Formula; Space group; Case; Functional; Average volume per atom [Å³ per atom]; observed
Al2SSe2; Cc; -; r²SCAN; 24.4; -
CMo2; P-3m1; under biaxial strain of +0.75% in the (10-10) plane; r2SCAN+rVV10; 12.5; -
Al2IClBr4; P1; -; r2SCAN+D3(BJ); 28.2; -
Ga2Al3P4As; Imm2; -; LDA; 20.3; -
AgPN2; I-42d; -; GGA-PBEsol; 10.9; -
SrAgSCl; P4/nmm; [001] axis strained uniaxially by +1.2%; GGA-PBEsol; 22.1; -
BaSrLaHfO6; Cm; -; r²SCAN; 16.2; -
ZnTe; F-43m; -; AFQMC; 28.2; volume = 28.08 Å³/atom (diffraction)
Sn4Te2S3Se3; P3m1; -; LDA; 25.1; -
Li2Cd2PAs; R3m; -; LDA; 18.8; -
VPbO2; R-3m; -; HSE; 14.4; -
Mg2ZnCu3; R-3m; -; SevenNet-0 (machine-learned potential); 14.8; -